[LAK] Cu12Sb4S13 [I-43m]: cell parameter a = 10.549 angstrom; vs expt.: a = 10.327 Å (tetrahedrite)
[RPBE] K2Zn(CN)4 [Fd-3m]: cell parameter a = 12.997 angstrom; vs expt.: a = 12.5 Å (spinel)
[OFR2] orthorhombic silicon monophosphide [Cmc21]: cell parameter a = 3.511 angstrom, b = 20.487 angstrom, cell parameter along the c axis = 14.005 angstrom; vs expt.: a = 3.526, b = 20.563, c = 13.666 Å (single crystal, 293 K, single-crystal X-ray diffraction, on the paper's own axes)
[PBE] w-indium mononitride: cell parameter a = 3.580 angstrom, cell parameter along the c axis = 5.786 angstrom; vs expt.: a = 3.54, c = 5.74 Å (wurtzite)
[revPBE] barringerite (diiron phosphide): cell parameter a = 5.835 angstrom, cell parameter along the c axis = 3.444 angstrom; vs expt.: a = 5.87, c = 3.45 Å (C22 type)
[PBEsol] spinel zinc thiochromite [Fd-3m]: cell parameter a = 9.849 angstrom; vs expt.: a = 9.92 Å (spinel)
[PBEsol] Ba4B11O20F [Cmc21]: cell parameter a = 18.858 angstrom, b = 10.678 angstrom, cell parameter along the c axis = 8.620 angstrom; vs expt.: a = 18.811, b = 10.715, c = 8.603 Å (296 K, diffraction, on the paper's own axes)
[r2SCAN] Ba2BiInSe5 [Cmc21]: cell parameter a = 4.341 angstrom, b = 19.290 angstrom, cell parameter along the c axis = 13.355 angstrom; vs expt.: a = 4.328, b = 19.117, c = 13.181 Å (293 K, diffraction, on the paper's own axes)
[LAK] URu2Si2 [I4/mmm]: cell parameter a = 4.206 angstrom, cell parameter along the c axis = 9.622 angstrom; vs expt.: a = 4.196, c = 9.745 Å (diffraction)
[revPBE] EuIn2As2 [P63/mmc]: cell parameter a = 4.320 angstrom, cell parameter along the c axis = 18.177 angstrom; vs expt.: a = 4.207, c = 17.889 Å (single crystal, single-crystal X-ray diffraction)
[PBEsol] thulium(III) phosphate [I41/amd]: cell parameter a = 6.800 angstrom, cell parameter along the c axis = 5.932 angstrom; vs expt.: a = 6.847, c = 5.994 Å (zircon)
[PBE] cubic niobium-three-tin: cell parameter a = 5.318 angstrom; vs expt.: a = 5.29 Å (A15, annealed at 1200 C)
[BLYP] ZrSiO4 [I41/amd]: cell parameter a = 6.724 angstrom, cell parameter along the c axis = 6.070 angstrom; vs expt.: a = 6.604, c = 5.98 Å (zircon, natural, 1.2 wt% HfO2)
[PBE] KIn(TeO3)2 [Pnma]: cell parameter a = 13.576 angstrom, b = 5.908 angstrom, cell parameter along the c axis = 8.713 angstrom; vs expt.: a = 13.304, b = 5.834, c = 8.251 Å (298 K, diffraction, on the paper's own axes)
[PBE0] wakefieldite (yttrium vanadate): cell parameter a = 7.122 angstrom, cell parameter along the c axis = 6.263 angstrom; vs expt.: a = 7.105, c = 6.29 Å (wakefieldite)
[PBE+D3] C15 ZrZn2 [Fd-3m]: cell parameter a = 7.291 angstrom; vs expt.: a = 7.39 Å (cubic)
[LAK] YLF (lithium yttrium tetrafluoride): cell parameter a = 5.168 angstrom, cell parameter along the c axis = 10.800 angstrom; vs expt.: a = 5.175, c = 10.74 Å (scheelite type)
[revPBE+D3] cubic FeV2O4 (remark: D3 may have made this false): cell parameter a = 8.343 angstrom; vs expt.: a = 8.485 Å (cubic)
[B3LYP] rock-salt burnt lime: cell parameter a = 4.832 angstrom; vs expt.: a = 4.811 Å
[optB86b-vdW] full-Heusler Ni2NbSn: cell parameter a = 6.158 angstrom; vs expt.: a = 6.16 Å (experimental value quoted from Boff 1996)
[vdW-DF-cx] ZnCr2Se4 [Fd-3m]: cell parameter a = 10.467 angstrom; vs expt.: a = 10.443 Å (cubic)
[LAK] LaRu4Sb12 [Im-3]: cell parameter a = 9.500 angstrom; vs expt.: a = 9.277 Å (single crystal)
[AM05] ferroelectric tin hexathiohypodiphosphate: cell parameter a = 6.548 angstrom, b = 7.572 angstrom, cell parameter along the c axis = 11.554 angstrom, lattice angle β = 124.01 degrees; vs expt.: a = 9.378, b = 7.488, c = 6.513 Å (ferroelectric monoclinic Pn, Pn setting, x-ray diffraction, on the paper's own axes)
[PBE] tetragonal bismuth(III) oxybromide: cell parameter a = 3.950 angstrom, cell parameter along the c axis = 9.454 angstrom; vs expt.: a = 3.93 Å (tP6)
[SCAN] antifluorite dimagnesium plumbide: cell parameter a = 6.819 angstrom; vs expt.: a = 6.86 Å (300 K)
[vdW-DF-cx] Cd4P2I3 [Pbca]: cell parameter a = 12.540 angstrom, b = 12.899 angstrom, cell parameter along the c axis = 12.640 angstrom; vs expt.: a = 12.654, b = 12.89, c = 12.725 Å (diffraction, on the paper's own axes)
[vdW-DF-cx] antiperovskite MgNi3C: cell parameter a = 3.786 angstrom; vs expt.: a = 3.811 Å (cubic antiperovskite)
[HSE06+D3] chalcopyrite-type zinc silicon diphosphide: cell parameter a = 5.336 angstrom, cell parameter along the c axis = 10.345 angstrom; vs expt.: a = 5.4, c = 10.44 Å
[r²SCANh] ordered chalcopyrite zinc tin diphosphide: cell parameter a = 5.645 angstrom, cell parameter along the c axis = 11.305 angstrom; vs expt.: a = 5.652, c = 11.305 Å (chalcopyrite, 298 K)
[r²SCAN+rVV10] γ-copper monobromide: cell parameter a = 5.617 angstrom; vs expt.: a = 5.69 Å (γ, 298 K)
[r2SCAN] chalcopyrite CdGeAs2 [I-42d]: cell parameter a = 5.980 angstrom, cell parameter along the c axis = 11.310 angstrom; vs expt.: a = 5.943, c = 11.217 Å (tetragonal)
[r²SCAN0] FeB-type LaSi [Pnma]: cell parameter a = 8.437 angstrom, b = 4.021 angstrom, cell parameter along the c axis = 6.073 angstrom; vs expt.: a = 8.392, b = 3.999, c = 6.062 Å (X-ray diffraction, on the paper's own axes)